Computed values

Formula  Symmetry  Case  experiment  Functional  Result
IrO3  #167  neutral V_O  -  r2SCAN with the RPA's correction  oxygen vacancy energy E_vac with the random-phase approximation (RPA) correction 2.08 eV
high-temperature BaGeO3  -  -  -  G0W0 from r2SCAN  quasi-particle gap from single-shot GW 6.46 eV
Ba2GaHfO5F  #107  -  -  HSE06 hybrid DFT  theoretical min. direct gap 5.50 eV; theoretical band gap with SOC 5.51 eV
ScPdSn  #216  neutral V_Sn  -  DFT-LDA  net magnetic moment of the vacancy supercell relative to the pristine supercell 0.00 μ_B
Nb2Mn2FeSi  #12  -  -  r2SCAN meta-GGA  volume 13.6 Å^3/atom
Ca2Pt2O7  Fd-3m  -  -  r2SCAN meta-GGA  theoretical energy band gap 0.00 eV
YHf2Ta6N10  Pm  -  -  r2SCAN meta-GGA  volume 11.8 Å^3/atom
Li7Nb9O18  #8  -  -  r2SCAN meta-GGA  volume 10.3 Å^3/atom
LaNi4Si  Cmmm  (221) surface, no spin  -  r2SCAN meta-GGA  surface formation energy 1.72 J m-2
Nd6IrTe5  C2/m  -  -  r2SCAN+rVV10  ρ_calc 7.44 g cm⁻³; energy above the convex hull of competing phases -57 meV per atom; total DOS at the Fermi energy 0.49 per eV per atom
ScTiAl4  F-43m  -  -  r2SCAN meta-GGA  volume 17.0 Å^3/atom
GeSi6C7  #173  -  -  r2SCAN meta-GGA  K0 223 GPa
CaNiGe3  Pm-3n  -  -  r2SCAN meta-GGA  ρ_calc 6.00 g cm⁻³; energy above the convex hull of competing phases 107 meV per atom; cohesive energy Ec 4.02 eV per atom; total DOS at the Fermi energy 0.31 per eV per atom
Rh3In5GaTe  #42  -  -  r2SCAN meta-GGA  K0 103 GPa
CdAs2O6  #162  -  volume 10.91 Å³/atom (293 K, diffraction)  HSE06 hybrid DFT  volume 11.1 Å^3/atom
MnP-type CoP(011)  -  sites: 1  -  RPA, on RPBE's structures  hydrogen adsorption energy in the random phase approximation -0.14 eV; adsorption energy of CO in the random phase approximation -0.61 eV; RPA relative adsorption energy Ead(H) − Ead(CO) 0.47 eV